First-principles data

| Formula | Space group | System | Functional | Remark | Result | measured |
|---|---|---|---|---|---|---|
| hexagonal CdTe | - | +1.2% shear strain between [11-20] and [1-100] | DFT (r2SCAN) | - | computed minimum direct energy gap 1.178 eV | CdTe (P63mc): band gap = 1.47 eV (film, UV-Vis absorption) |
| LiCa2RuO6 | I4/m | - | OFR2 | - | net magnetic moment μ 0.10 Bohr magnetons per atom | - |
| CrWFe10 | Cm | - | DFT-PBEsol | - | average DOS within approximately ±0.4 eV of the Fermi level 1.292 states/eV per atom | - |
| PuSe2 | P4/nmm | - | DFT (r2SCAN) | - | volume 23.8 Å3/atom | - |
| VMn2Al5 | I4/mmm | - | SevenNet-l3i5 (machine-learned potential) | - | volume 13.8 Å3/atom | - |
| Cr2Ir3Pt3 | Fmmm | on the lattice of Cr2Co3Ir3 | PBEsol+DMFT | - | maximum PM-phase persistent d-shell moment 1.501 μ_B; largest instantaneous d-electron local moment 2.458 μ_B; quasiparticle mass enhancement 2.193 | - |
| Cs2TaSBr5 | I4mm | - | EV93 | doubtful | electron effective mass 1.73 m0 | - |
| CaAgTeF | P4/nmm | +1% uniaxial strain along [001] | hybrid DFT (HSE06) | - | electron effective mass 0.24 m0 | - |
| alpha-CO | P213 | -3.6% uniaxial strain along [001] | DD-RSH-CAM | - | optical transition energy (median) 18.73 eV | - |
| BeHgZn2S4 | R3m | - | DFT (r2SCAN) | - | computed minimum direct energy gap 1.404 eV | - |
| Pb3SnTe4 | C2/m | - | MS2 | doubtful | mh* (harmonic average over directions) 0.098 m0 | - |
| Co5Ti6 | Immm | - | TM | doubtful: it includes the strain energy of another functional's geometry | formation energy -0.27 eV/atom | - |
| WAs | P4/nmm | on the lattice of WSi | MACE-MPA-0 (machine-learned potential) | - | Voigt–Reuss–Hill shear modulus 190.3 GPa; VRH-averaged elastic modulus E 502.7 GPa; C11 670.6 GPa; C12 394.8 GPa; C13 367.0 GPa; C33 619.2 GPa | - |
| ordered Cd0.75Hg0.25S | R3m | +3% biaxial strain in the (11-20) plane, other dimensions held | DFT (r2SCAN) | doubtful: two programs disagree under PBEsol | total energy per atom referenced to zero strain 17.13 meV atom⁻¹ | - |
| SrAgAuSiTe3Se | P1 | - | PET-OMat-S (machine-learned potential) | - | formation energy -0.54 eV/atom | - |
| InAl2As3 | Imm2 | - | GW (G₀W₀@PBE) | - | computed E_gap 1.89 eV | - |